DFT results

Crystal  Case  Method  Result  experimental value
hexagonal FeGe  -  WC  density of states within about 0.2 eV of the Fermi energy 0.850 states/eV per atom; DOS spin polarization near E$_{F}$ -34.93 %; largest single-site spin moment (m$_{max}$) 1.522 Bohr magnetons  ordered moment = 1.67 μB (hexagonal, for Fe, 4.2 K)
fcc Ag  +0.8% strain applied along the [111] axis  WC  density of states within about 0.2 eV of the Fermi energy 0.270 states/eV per atom; average v$_{F}$ 14.01 10⁵ m/s; ħω_p (directional average) 9.039 eV; intraband plasma energy for polarisation parallel to the basal plane 9.049 eV; Drude plasma energy ħω_p along the c axis 9.020 eV; orientation-averaged ρλ product 8.575 10⁻¹⁶ Ω m²  unstrained Ag (Fm-3m): plasma energy = 9.2 eV (optical constants), plasma energy = 8.81 eV, plasma energy = 8.9 eV (Drude fit to optical data)